Calculated properties

Within B3LYP, cubic SiP₂O₇ [Pa3̄, no. 205] is found to have a cell parameter a of 7.705 Å. In the lab, it shows a = 7.475 Å (cubic). Within HSE06, brucite Mg(OH)₂ [P3̄m1, no. 164] is found to have a cell parameter a of 3.152 Å and a lattice parameter c of 4.811 Å. In experiments on it, a = 3.147, c = 4.769 Å (brucite, 299 K, X-ray diffraction). Within optB86b-vdW, full-Heusler Ru₂TiSi is found to have a cell parameter a of 5.970 Å. Measurements on it find a = 5.96 Å (L2_1, powder, XRD Rietveld refinement). GdPt [Pnma, no. 62] was studied in PBE, where its cell parameter a equals 7.155 Å, its lattice parameter b equals 4.547 Å and its lattice parameter c equals 5.640 Å. When GdPt (Pnma) is measured, a = 7.088, b = 4.499, c = 5.591 Å (polycrystal, diffraction, on the paper's own axes). Within revTPSS, hemimorphite (Zn₄Si₂O₇(OH)₂·H₂O) is found to have a cell parameter a of 8.507 Å, a lattice parameter b of 10.817 Å and a lattice parameter c of 5.119 Å. In experiments on it, a = 8.367, b = 10.73, c = 5.115 Å (diffraction, on the paper's own axes). Cs₂HgSe₂ [Pbam, no. 55] was studied in HSE06, where its cell parameter a equals 8.396 Å, its lattice parameter b equals 10.575 Å and its lattice parameter c equals 4.826 Å. Experimentally, it has a = 8.185, b = 10.33, c = 4.711 Å (single crystal, 100 K, single-crystal X-ray diffraction, on the paper's own axes). Within r²SCAN+rVV10, K₂Si₂O₅ [Cc, no. 9] is found to have a cell parameter a of 16.170 Å, a lattice parameter b of 11.224 Å, a lattice parameter c of 9.866 Å and a β angle of 115.75 degrees. monoclinic GeP [C2/m] was studied in PBE, where its cell parameter a equals 17.157 Å, its lattice parameter b equals 3.659 Å, its lattice parameter c equals 9.933 Å and its β angle equals 109.43 degrees. Experimentally, it has a = 15.195, b = 3.634, c = 9.194 Å (single crystal, single-crystal X-ray diffraction, on the paper's own axes). Within rVV10, K4Ge(P2S6)2 [C2/c] is found to have a cell parameter a of 11.955 Å, a lattice parameter b of 7.758 Å, a lattice parameter c of 23.324 Å and a β angle of 99.30 degrees. Within vdW-DF3-opt2, cubic Rb₂SnBr₆ is found to have a cell parameter a of 10.585 Å. Measurements on it find a = 10.577 Å (single crystal, 101 K, single-crystal X-ray diffraction). Within rev-vdW-DF2, chalcopyrite CuGaSe₂ is found to have a cell parameter a of 5.645 Å and a lattice parameter c of 11.199 Å. As measured, it has a = 5.613, c = 11.022 Å (chalcopyrite, powder XRD). Heusler Co₂TiSi was studied in B3LYP, where its cell parameter a equals 5.778 Å. In experiments on it, a = 5.743 Å. Within r2SCAN, GaBr3 [P21/c] is found to have a cell parameter a of 9.027 Å, a lattice parameter b of 5.793 Å, a lattice parameter c of 11.234 Å and a β angle of 107.92 degrees. Within HSE06, TmAu₃ [Pmmn, no. 59] is found to have a cell parameter a of 4.969 Å, a lattice parameter b of 6.121 Å and a lattice parameter c of 5.068 Å. Measurements on TmAu3 (Pmmn) find a = 5.068, b = 6.03, c = 4.93 Å (diffraction, on the paper's own axes). Pd₂Ga [Pnma, no. 62] was studied in HSE06+D3, where its cell parameter a equals 5.431 Å, its lattice parameter b equals 4.010 Å and its lattice parameter c equals 7.670 Å. Experimentally, it has a = 5.493, b = 4.064, c = 7.814 Å (diffraction, on the paper's own axes). C16 Zr₂Ni [I4/mcm, no. 140] was studied in r²SCAN+D3, where its cell parameter a equals 6.443 Å and its lattice parameter c equals 5.199 Å. Experimentally, it has a = 6.47, c = 5.24 Å (CuAl2 type, X-ray diffraction). CuSe3Br [Pmna] was studied in LDA, where its cell parameter a equals 14.085 Å, its lattice parameter b equals 4.376 Å and its lattice parameter c equals 7.478 Å. In experiments on it, a = 14.363, b = 4.488, c = 7.696 Å (diffraction, on the paper's own axes). Within revPBE+D3, BiSeI [Pnma, no. 62] is found to have a cell parameter a of 8.571 Å, a lattice parameter b of 4.189 Å and a lattice parameter c of 10.339 Å. Experiment gives it a = 8.697, b = 4.221, c = 10.574 Å (293 K, diffraction, on the paper's own axes). C15 LaRu₂ [Fd3̄m, no. 227] was studied in PBE, where its cell parameter a equals 7.712 Å. In experiments on LaRu2 (Fd-3m), a = 7.763 Å (diffraction). Within rVV10, A15 Nb₃Pb [Pm3̄n, no. 223] is found to have a cell parameter a of 5.413 Å. In the lab, it shows a = 5.27 Å (Cr3Si type). Within HSE06, Ba5(BO3)3F [Pnma] is found to have a cell parameter a of 7.675 Å, a lattice parameter b of 14.907 Å and a lattice parameter c of 10.274 Å. In the lab, it shows a = 7.608, b = 14.83, c = 10.287 Å (293 K, diffraction, on the paper's own axes). Ba₂TbNbO₆ [I4/m, no. 87] was studied in r²SCAN+D4, where its cell parameter a equals 5.962 Å and its lattice parameter c equals 8.505 Å. In experiments on it, a = 5.984, c = 8.482 Å (diffraction). Within vdW-DF3-opt2, fcc Rh is found to have a cell parameter a of 3.805 Å. Measurements on Rh (Fm-3m) find a = 3.804 Å (fcc). Within revPBE, NaBrO₃ [P2₁3, no. 198] is found to have a cell parameter a of 7.031 Å. In experiments on it, a = 6.733 Å (cubic). Within RPBE, olivine LiMnPO₄ is found to have a cell parameter a of 10.690 Å, a lattice parameter b of 6.237 Å and a lattice parameter c of 4.848 Å. Measurements on LiMnPO4 (Pnma) find a = 10.419, b = 6.088, c = 4.73 Å (150 K, four-circle X-ray diffraction, on the paper's own axes). MgCr₂O₄ [Fd3̄m, no. 227] was studied in r2SCAN, where its cell parameter a equals 8.341 Å. Experiment gives MgCr2O4 (Fd-3m) a = 8.333 Å (picrochromite, spinel, 299 K, X-ray diffraction). C15 TaCo2 [Fd-3m] was studied in optB86b-vdW, where its cell parameter a equals 6.677 Å. Measurements on TaCo2 (Fd-3m) find a = 6.752 Å (C15). Within r²SCAN+D4, GaCl3 [C2/m] is found to have a cell parameter a of 12.012 Å, a lattice parameter b of 6.809 Å, a lattice parameter c of 7.019 Å and a β angle of 125.84 degrees. rutile-type NiF₂ was studied in optB86b-vdW, where its cell parameter a equals 4.662 Å and its lattice parameter c equals 3.080 Å. Measurements on it find a = 4.65, c = 3.08 Å (rutile). kesterite-type Cu₂ZnSnS₄ was studied in r²SCAN+D4, where its cell parameter a equals 5.391 Å and its lattice parameter c equals 10.779 Å. Experiment gives Cu2ZnSnS4 (I-4) a = 5.434, c = 10.856 Å (kesterite, single crystal, single-crystal XRD). Within PBE0, Ag₂Nb(S₂)(P₂S₆) [Pnma, no. 62] is found to have a cell parameter a of 12.507 Å, a lattice parameter b of 26.676 Å and a lattice parameter c of 6.831 Å. As measured, it has a = 12.219, b = 26.372, c = 6.752 Å (diffraction, on the paper's own axes). Within vdW-DF2, Zr5Pb3 [P63/mcm] is found to have a cell parameter a of 8.862 Å and a lattice parameter c of 6.010 Å. Experiment gives it a = 8.529, c = 5.864 Å (D8_8).